In the lab, CuBiS2 (Pnma) shows a volume of 21.81 Å³/atom (diffraction). When emplectite CuBiS<sub>2</sub> is calculated with PET-MAD-S 1.6 (machine-learned potential), the V/N is 22.1 Å^3/atom.

When ordered Ga<sub>0.25</sub>Al<sub>0.75</sub>N (#12) (4 GPa) is calculated with PBEsol, the V/N is 8.4 Å^3/atom.

We ran r2SCAN on In<sub>3</sub>S<sub>2</sub> (#166) and found that its V/N is 24.8 Å^3/atom.

We ran HSE06 on Nb<sub>2</sub>Pt (#140) (under biaxial strain of +0.8% in the (001) plane) and found that its V/N is 17.7 Å^3/atom.

When CuZnHgBS<sub>4</sub> (#82) is calculated with HSE06, the V/N is 18.0 Å^3/atom.

When ordered Ga<sub>0.25</sub>Al<sub>0.75</sub>P<sub>0.5</sub>Sb<sub>0.5</sub> (#160) is calculated with LDA, the V/N is 24.1 Å^3/atom.

When K<sub>2</sub>HfH<sub>6</sub> (#189) is calculated with PET-MAD-S 1.6 (machine-learned potential), the V/N is 12.3 Å^3/atom.

When Tl2Ga2S3Se (R3m) is calculated with r²SCAN+D3(BJ), the V/N is 25.3 Å^3/atom.

When Sc<sub>3</sub>PdGa<sub>2</sub> (#123) is calculated with mBEEF, the V/N is 18.4 Å^3/atom.

When Zn2TiSe2S2 (Fmm2) is calculated with HSE06, the V/N is 23.9 Å^3/atom.

As measured, BaBiO2I (Cmcm) has a volume of 24.69 Å³/atom (diffraction). We ran PBEsol on BaBiO<sub>2</sub>I (#107) and found that its V/N is 23.7 Å^3/atom.

We ran HSE06 on MoW3O12 (Cm) and found that its V/N is 13.9 Å^3/atom.

We ran LDA on CaCuN (#131) and found that its V/N is 14.3 Å^3/atom.

When MgNiO<sub>2</sub> (#47) is calculated with SevenNet-0 (machine-learned potential), the V/N is 9.5 Å^3/atom.

We ran r2SCAN on ZnTlAlSeTe<sub>3</sub> (#1) and found that its V/N is 31.4 Å^3/atom.

When LiAgP<sub>2</sub> (#12) is calculated with r²SCAN-L, the V/N is 19.0 Å^3/atom.